Simulation summary

1. D019 Mn3Ga (P63/mmc): GGA-PBEsol formation energy from the elements -0.01 eV atom⁻¹
2. MgZnPbTiO6 (R3): HLE17 m_e* 1.16 mₑ
3. tetragonal UFe5Si3 (P4/mmm, #123): PET-OMat-S (machine-learned potential) formation energy from the elements -0.44 eV atom⁻¹
4. orthorhombic Mg2LaPt (Cmcm, #63): r²SCAN length of lattice vector a 4.325 Å, unit cell dimension b 10.46 Å, cell length c 8.297 Å, density 6.770 g/cm³, ⟨d_NN⟩ 2.840 Å
5. AuNiS2 (P63/mmc): r²SCAN theoretical bandgap 0.00 eV
6. orthorhombic Sc4CSeS2 (Fmmm, #69): HSE theoretical bandgap 0.00 eV
7. rhombohedral Zn2LaBiO6 (R-3, #148), under +3.6% shear between [11-20] and [1-100]: HSE (remark: doubtful) harmonic average of the effective mass of holes over crystal directions 1.517 mₑ
8. CuAl2-type diiron boride: LDA (remark: doubtful) mean atomic volume 8.2 Å³ per atom [experiment: volume = 9.24 Å³/atom (diffraction)]
9. monoclinic Ca2Ag7AuP4 (Pm, #6), -2.4% isotropic strain within the (001) plane: r²SCAN length of lattice vector a 7.693 Å, unit cell dimension b 4.060 Å, cell length c 8.173 Å, density 7.520 g/cm³, ⟨d_NN⟩ 2.598 Å, minimum first-shell distance around P 2.449 Å
10. C8H4N2 (P21/c), at 2 GPa: PET-OMat-S+D3(BJ) (machine-learned potential) mean atomic volume 9.9 Å³ per atom [experiment: C8H4N2 (P21/c) at ambient pressure: volume = 11.77 Å³/atom (293 K, diffraction)]
11. tetragonal CsRbPdH4 (I-4m2, #119): PET-OMat-S (machine-learned potential) formation energy from the elements -0.29 eV atom⁻¹
12. monoclinic RhMnNi2Se8 (C2/m, #12): r²SCAN+rVV10 (remark: not the ground state) length of lattice vector a 12.47 Å, unit cell dimension b 7.169 Å, cell length c 5.142 Å, density 6.554 g/cm³, ⟨d_NN⟩ 2.406 Å, β (conventional cell) 90.21 degrees
13. rhombohedral La2CdPtO6 (R-3, #148), uniaxial [1-100] strain of -2.4%: r²SCAN energy relative to the unstrained structure 1.903 meV atom⁻¹, axial stress under uniaxial loading (tensile positive) -0.408 GPa
14. Ga2B2N3As (Imm2): r²SCAN (remark: doubtful) m_e* 0.82 mₑ
15. tetragonal CoNi4 (I4/m, #87), under +1.5% shear between [110] and [001]: GGA-PBEsol density of states within about 0.2 eV of the Fermi energy 1.319 states/eV per atom, spin polarisation of the electronic states near the Fermi level -74.80 %, largest local magnetic moment (spin contribution) 1.708 μ_B, energy relative to the unstrained structure 1.159 meV atom⁻¹, tangential stress 2.393 GPa
16. tetragonal RePd2Co (I4/mmm, #139), lattice fixed to that of MnPd2Co: LDA density of states within about 0.2 eV of the Fermi energy 1.074 states/eV per atom, average v_F 3.144 10⁵ m/s, largest local magnetic moment (spin contribution) 0.000 μ_B